## Co6PdGaN2 in P4/mmm
DFT (PBEsol) results
volume per atom: 10.2 Å³ per atom

## monoclinic Ge6S3Se2Te in P2/m
PET-OMat-S (machine-learned potential) results
frequency of the lowest Γ-point optical mode (negative values denote imaginary frequencies): -128.7 cm-1

## hexagonal MoP in P6_3/mmc, (0001) biaxial strain, ε = +3%
rev-vdW-DF2 results
volume per atom: 15.0 Å³ per atom
observed: unstrained MoP (P-6m2): volume 14.35 Å³/atom (diffraction)

## tetragonal La2ScTiO6 in P4/mmm, external pressure of 6 GPa
SevenNet-0 (machine-learned potential) results
volume per atom: 12.4 Å³ per atom

## ε-FeSi in P213
DFT (PBE) results
G_Hill: 139.5 GPa
polycrystalline Young's modulus (Hill): 345.1 GPa
elastic stiffness c11: 380.0 GPa
elastic stiffness c12: 137.3 GPa
elastic stiffness c44: 153.1 GPa
observed: shear modulus 116.5 GPa (ultrasonic interferometry with synchrotron X-rays), Young's modulus 310 GPa, C11 316.7 GPa (single crystal, 300 K), C12 113 GPa (single crystal, 300 K), C44 125.2 GPa (single crystal, 300 K)

## orthorhombic ordered Hf0.25Zr0.5Ti0.25O2 in C222, (001) biaxial strain, ε = +1%
DFT (PBEsol) results
remark: doubtful
orientationally averaged effective hole mass (harmonic average): 2.905 m0

## trigonal Ti3Ta3Al2C4 in P3m1
DFT (r2SCAN) results
E_form: -0.81 eV/atom

## hexagonal NdAuPb in P6_3mc, fixed NdAuSn cell
DFT (PBEsol) results
near-Fermi-level density of states (DOS, window half-width ≈ 0.2 eV): 2.101 states/eV per atom
spin polarisation near the Fermi level: 87.64 %
maximum site-projected spin moment: 3.070 μB